{"compound": "tetragonal Ti4CoAg3", "space_group": "P4/mmm", "method": "r2SCAN", "bulk modulus B [GPa]": 121}
{"compound": "monoclinic CuZnInSe3", "space_group": "Cm", "method": "PBEsol", "bulk modulus B [GPa]": 63}
{"compound": "orthorhombic Ta2Ag", "space_group": "Fmmm", "method": "MACE-MPA-0 (machine-learned potential)", "bulk modulus B [GPa]": 165}
{"compound": "rhombohedral TiNb2Ru4Al", "space_group": "R-3m", "method": "PBEsol", "bulk modulus B [GPa]": 248}
{"compound": "tetragonal Ni8Mg", "space_group": "I4/mmm", "system": "at the lattice parameters of Ni8Al", "method": "r2SCAN", "bulk modulus B [GPa]": 208}
{"compound": "orthorhombic Mo2Ni3Au3", "space_group": "Pmmn", "method": "EAM (force field)", "remark": "doubtful: it relaxed to a cell whose proportions differ from the given one's by over 8%", "bulk modulus B [GPa]": 146}
{"compound": "cubic CaNiO3", "space_group": "Pm-3m", "method": "HSE06", "remark": "doubtful", "bulk modulus B [GPa]": 156}
{"compound": "rhombohedral SrB2PbS6", "space_group": "R-3", "method": "MACE-MPA-0 (machine-learned potential)", "bulk modulus B [GPa]": 34}
{"compound": "AlB2-type manganese diboride", "lab value": "bulk modulus 169.9 GPa (powder, X-ray diffraction in a diamond anvil cell)", "method": "PBEsol", "remark": "not the ground state", "bulk modulus B [GPa]": 286}
{"compound": "trigonal CuCoRhF6", "space_group": "P312", "method": "PET-OMat-S (machine-learned potential)", "bulk modulus B [GPa]": 64}
{"compound": "cubic Ir2HgGa", "space_group": "Fm-3m", "method": "LDA", "bulk modulus B [GPa]": 239}
{"compound": "tetragonal K5PtAgO2", "space_group": "P4/mmm", "method": "AM05", "bulk modulus B [GPa]": 25}
{"compound": "orthorhombic Ta3Ag", "space_group": "Cmmm", "system": "8 GPa", "method": "PET-OMat-S (machine-learned potential)", "bulk modulus B [GPa]": 198}
{"compound": "rhombohedral Sc4Pt2PdLi", "space_group": "R-3m", "method": "PET-OMat-S (machine-learned potential)", "bulk modulus B [GPa]": 102}
{"compound": "rhombohedral In5As2Sb3", "space_group": "R-3m", "method": "PET-OMAD-S (machine-learned potential)", "bulk modulus B [GPa]": 56}
{"compound": "orthorhombic Fe4Pt3Ni", "space_group": "Pmmm", "method": "HSE06", "bulk modulus B [GPa]": 179}